Simulation summary

## Cs2MgCl4 (I4/mmm)
PBE0 results
average volume per atom: 31.8 A^3/atom
observed: Cs2MgCl4 (Pnma): volume 34.72 Å³/atom (diffraction)

## Cu<sub>2</sub>Al<sub>3</sub> (P-3m1)
r2SCAN results
average volume per atom: 14.5 A^3/atom

## Gd<sub>3</sub>CuO<sub>6</sub> (P-1)
r²SCAN+U+rVV10 results
average volume per atom: 13.2 A^3/atom

## Ca<sub>3</sub>Ga<sub>2</sub>N<sub>4</sub> (C2/c)
r²SCAN+rVV10 results
average volume per atom: 13.5 A^3/atom

## LiPrTiO4 (P4/nmm)
r2SCAN results
average volume per atom: 12.1 A^3/atom

## SrAl<sub>2</sub>O<sub>4</sub> (P2<sub>1</sub>)
HSE06 results
average volume per atom: 13.8 A^3/atom
observed: volume 13.71 Å³/atom (diffraction)

## Mg16Sn15SiAs16P16 (C2)
HSEsol results
average volume per atom: 25.4 A^3/atom

## Ti<sub>2</sub>Sn<sub>3</sub>O<sub>10</sub> (Cmm2)
r2SCAN results
average volume per atom: 11.4 A^3/atom